When VMnF6 (R-3) is calculated with PET-OMat-S (machine-learned potential) (remark: not the ground state), the cell volume per atom is 14.9 Å3/atom.
When TiRhPtIn (I-4m2) is calculated with r²SCAN, the cell volume per atom is 15.9 Å3/atom.
When LaCeIr2Ga6 (Amm2, #38) (+2% (001) biaxial strain) is calculated with r²SCAN, the cell volume per atom is 19.8 Å3/atom.
We ran PBEsol on Hg3ZnS2Te2 (Pmm2, #25) and found that its cell volume per atom is 28.0 Å3/atom.
We ran r²SCAN on BaGa (C2/m, #12) and found that its cell volume per atom is 39.3 Å3/atom.
When L12 FePd3 is calculated with r²SCAN, the cell volume per atom is 14.4 Å3/atom.
When Sr2BiSbO6 (R-3) is calculated with r2SCAN+rVV10, the cell volume per atom is 14.7 Å3/atom.
When MgAl2S4 (magnesium thioaluminate) (P-42m, #111) is calculated with r²SCAN, the cell volume per atom is 21.8 Å3/atom. Measurements on MgAl2S4 (Pnma) find a volume of 19.10 Å³/atom (diffraction).
When Sc2SSe2 (Immm, #71) (at p = 3 GPa) is calculated with SCAN, the cell volume per atom is 22.0 Å3/atom.
When delafossite YCuO2 (R-3m, #166) (-1% (11-20) biaxial strain) is calculated with vdW-DF3-opt1, the cell volume per atom is 15.0 Å3/atom.
We ran Hartree-Fock on In2Al2NP3 (P3m1) and found that its cell volume per atom is 21.0 Å3/atom.
We ran SevenNet-l3i5 (machine-learned potential) on Cd3Mg2STe4 (R3m, #160) and found that its cell volume per atom is 33.4 Å3/atom.
We ran r²SCAN on Cs2CrF5 (P4/mmm, #123) and found that its cell volume per atom is 21.5 Å3/atom.
When Ag3PO4 (silver phosphate) (P-3m1, #164) is calculated with r2SCAN+D3(BJ), the cell volume per atom is 13.5 Å3/atom. Measurements on Ag3PO4 (P-43n) find a volume of 13.68 Å³/atom (diffraction).
We ran r²SCAN on ordered Sn0.5Si0.5O2 (I-4, #82) and found that its cell volume per atom is 17.9 Å3/atom.
We ran HSE06+D3(BJ) on BiSb3S4Te2 (Pm, #6) and found that its cell volume per atom is 26.1 Å3/atom.
We ran BLYP on CoSnSb (F-43m, #216) and found that its cell volume per atom is 21.6 Å3/atom.
When CsNaPH (P3m1) (at 1 GPa) is calculated with MACE-MPA-0+D3(BJ) (machine-learned potential), the cell volume per atom is 24.0 Å3/atom.
We ran r2SCAN+SOC on ZrPdCuSn (F-43m, #216) and found that its cell volume per atom is 17.2 Å3/atom.
We ran PBEsol on CsK2I3 (P-3m1) and found that its cell volume per atom is 47.0 Å3/atom.
We ran PBEsol on MgPb2SnS4 (P2/m, #10) (uniaxial [100] strain of -1.2%) and found that its cell volume per atom is 23.1 Å3/atom.
We ran LDA on TiCuZnAl (Pmmm, #47) and found that its cell volume per atom is 13.4 Å3/atom.
We ran SCAN on Ir3Ga2Al (P4/mmm, #123) and found that its cell volume per atom is 13.3 Å3/atom.
When KRbAuBr3Cl (Pm) is calculated with optB88-vdW, the cell volume per atom is 33.7 Å3/atom.
We ran mBEEF on NaCl-type strontium sulfide (uniaxial [111] strain of -0.8%) and found that its cell volume per atom is 28.0 Å3/atom. Measurements on unstrained SrS (Fm-3m) find a volume of 27.27 Å³/atom (diffraction).
We ran r2SCAN+D3(BJ) on BiSbAs2 (R3m, #160) (uniaxial [1-100] strain of +0.5%) and found that its cell volume per atom is 28.1 Å3/atom.
When ordered Sc0.5Ga0.5N (P2/m, #10) is calculated with PBEsol, the cell volume per atom is 10.3 Å3/atom.
We ran PBEsol on ScAlB4 (Pmmm, #47) and found that its cell volume per atom is 9.1 Å3/atom.
We ran r²SCAN on ordered CaS0.5Se0.5 (P4/mmm, #123) and found that its cell volume per atom is 24.6 Å3/atom.
When La2PdCuGe2 (P-6m2) (at 1.5 GPa) is calculated with MACE-MPA-0 (machine-learned potential), the cell volume per atom is 22.7 Å3/atom.
We ran PET-OMAD-S (machine-learned potential) on InTaO4 (indium tantalate) (Cmmm, #65) and found that its cell volume per atom is 12.4 Å3/atom. Experimentally, InTaO4 (P2/c) has a volume of 11.98 Å³/atom (diffraction).
When Ni2Cu3Al3 (P-62m) is calculated with revTPSS, the cell volume per atom is 12.2 Å3/atom.